DFT results

| formula | symmetry | system | experimental value | theory | remark | volume [Å^3/atom] |
|---|---|---|---|---|---|---|
| cubic Ge3As4 | I-43d | - | - | HSE06 | - | 23 |
| Heusler FeCo2Sn | Fm-3m | - | - | LDA | - | 12 |
| tetragonal Rh-Pt-Sn compound RhPt2Sn | P4/mmm | -1.2% [110] uniaxial strain | - | HSE06 | - | 16 |
| monoclinic Zr2Mo2CN | P2/m | - | - | HSE06 | - | 14 |
| cubic sodium telluride (Na2Te) | Fm-3m | - | volume = 32.42 Å³/atom (diffraction) | r2SCAN | - | 32 |
| zinc-blende SiGe | - | +1% [110] uniaxial strain | - | Tersoff (force field) | - | 21 |
| rhombohedral barium osmium bismuth oxide (Ba2OsBiO6) | R-3 | at 1.5 GPa | - | HISS | not the ground state | 15 |
| Ge | - | - | volume = 22.64 Å³/atom (298 K, diffraction) | PBEsol | - | 23 |
| RhPt5 | Cmmm | -1.5% biaxial strain in the (010) plane | - | PBEsol | - | 15 |
| monoclinic Cd3BiClI2 | Pm | - | - | r²SCAN+D4+SOC | - | 37 |
| hexagonal tantalum nitride (Ta3N) | P-6m2 | - | - | HISS | - | 15 |
| rhombohedral potassium lithium niobium oxide (KLiNb2O6) | R3m | - | - | MACE-MPA-0 (machine-learned potential) | - | 13 |
| tetragonal barium zirconium oxide (BaZrO3) | I4/mcm | -1.5% equibiaxial strain in (001) | unstrained BaZrO3 (Pm-3m): volume = 14.73 Å³/atom (diffraction) | r2SCAN | - | 15 |
| tetragonal Y-Pd-Ag compound Y3PdAg2 | P4/mmm | at 1 GPa | - | r2SCAN | - | 23 |
| monoclinic Ba-Sr-Au-Sn compound BaSrAu2Sn | C2 | - | - | BEEF-vdW | - | 31 |
| Cu3Au-type ZnPt3 | - | - | volume = 14.75 Å³/atom (diffraction) | PBEsol | - | 15 |